First-principles data

## CsSbSe2 (space group P21/c)
r2SCAN+rVV10 results
atomic volume: 35.2 Å³ per atom
expt.: volume 35.65 Å³/atom (diffraction)

## intermetallic Sc₂PdGa (space group #123)
DFT (r2SCAN) results
ω_p: 4.25 eV
Fermi-surface rms average of v_F: 5.21 ×10⁵ m/s
ρλ: 15.0 ×10⁻¹⁶ Ω m²
ω_p,min: 3.89 eV
highest plasma frequency ω_p in any direction: 4.41 eV
product of bulk resistivity and mean free path (ρ_0λ) along the optimal axis: 13.8 ×10⁻¹⁶ Ω m²

## RbPmSe₂ (rubidium promethium selenide) (space group #166)
r2SCAN+rVV10 results
atomic volume: 31.7 Å³ per atom

## Pt₂MnSi (platinum manganese silicide) (space group #63)
DFT (r2SCAN) results
occupation n_5d per Pt atom: 9.0
DOS-weighted average of E − E_F over occupied Pt 5d states: -4.16 eV
occupation n_3d per Mn atom: 5.5
DOS-weighted average of E − E_F over occupied Mn 3d states: -3.28 eV
occupation n_3p per Si atom: 2.9
DOS-weighted average of E − E_F over occupied Si 3p states: -5.27 eV

## CdGa₂SnAs₄ (cadmium gallium tin arsenide) (space group #121)
r2SCAN+rVV10 results
stiffness matrix element C11: 95.2 GPa
stiffness matrix element C12: 49.7 GPa
stiffness matrix element C13: 50.1 GPa
stiffness matrix element C33: 97.4 GPa
stiffness matrix element C44: 44.5 GPa
stiffness matrix element C66: 45.0 GPa

## Na₃NdTb₂Se₆ (sodium neodymium terbium selenide) (space group #12)
r2SCAN+rVV10 shifted to the HSE06 gap results
static index of refraction (electronic only): 2.38
optical permittivity ε_opt: 5.68
RI at 589 nm: 2.55
optical birefringence (λ → ∞): 0.137
optical birefringence at 589 nm: 0.187
Abbe no.: 10

## C5H9NO2 (space group P212121)
r2SCAN+rVV10 shifted to the HSE06 gap results
direct-transition absorption onset at α = 1 × 10⁴ cm⁻¹: 6.54 eV
calculated absorption edge offset above E_g: 0.17 eV
direct-transition absorption onset at α = 10 × 10⁴ cm⁻¹: 7.24 eV
direct absorption coefficient at 589 nm: 0.00 per μm
ideal PCE at 0.5 μm absorber thickness (direct transitions only): 0.0 %

## C₈H₈N₂ (space group #19)
r2SCAN+rVV10 results
energy above the hull (EAH): 180 meV/atom
energy of cohesion: 5.02 eV/atom
crystallographic density D_x: 1.37 g/cc

## Cs₂KGdBr₆ (cesium potassium gadolinium bromide) (space group #225)
r2SCAN+rVV10 results
energy above the hull (EAH): 26 meV/atom
energy of cohesion: 3.66 eV/atom
crystallographic density D_x: 3.92 g/cc

## C₈H₁₈Cl₂N₆O₄Pt (space group #2)
r2SCAN+rVV10 results
V_zz at the Cl nucleus: 19.4 ×10²¹ V/m²
Cl-site field-gradient asymmetry parameter: 0.29
unsigned quadrupole coupling constant (QCC) of Cl: 38.3 MHz
highest NQR transition frequency for Cl: 19.4 MHz

## Ag₆ZnF₁₂ (silver zinc fluoride) (space group #148)
DFT (r2SCAN) results
occupation n_4d per Ag atom: 9.5
DOS-weighted average of E − E_F over occupied Ag 4d states: -2.28 eV
occupation n_3d per Zn atom: 9.9
DOS-weighted average of E − E_F over occupied Zn 3d states: -4.06 eV
occupation n_2p per F atom: 5.7
DOS-weighted average of E − E_F over occupied F 2p states: -4.01 eV

## intermetallic Sc₃Ni₇Zn₂ (space group #166)
DFT (r2SCAN) results
nearest-neighbour Ni–Ni distance: 2.37 Å
minimum nickel–zinc bond distance d_min: 2.42 Å
minimum scandium–nickel bond distance d_min: 2.76 Å
minimum scandium–zinc bond distance d_min: 2.83 Å

## intermetallic MnNi₂Cu (space group #123)
DFT (r2SCAN) results
electronic DOS at the Fermi energy: 0.46 per eV per atom

## K₄FeNp₃O₁₂ (potassium iron neptunium oxide) (space group #229)
DFT (r2SCAN) results
minimum neptunium–oxygen bond distance d_min: 1.98 Å
minimum iron–oxygen bond distance d_min: 2.21 Å
minimum potassium–oxygen bond distance d_min: 2.96 Å

## intermetallic Ti₂Cu₃ (space group #139)
DFT (r2SCAN) results
remark: metallic, and in good metals electrons carry most of the heat
Pugh's ratio B/G: 2.64
longitudinal elastic wave velocity (v_l): 5.64 km/s
shear wave velocity: 2.83 km/s
average sound velocity: 3.17 km/s
Debye temperature (Θ_D): 395 K
minimum lattice thermal conductivity: 1.1 W/m·K

## intermetallic La₃Cu₃Al₈ (space group #71)
DFT (r2SCAN) results
stiffness matrix element C44: 48.0 GPa
stiffness matrix element C55: 62.4 GPa
stiffness matrix element C66: 60.0 GPa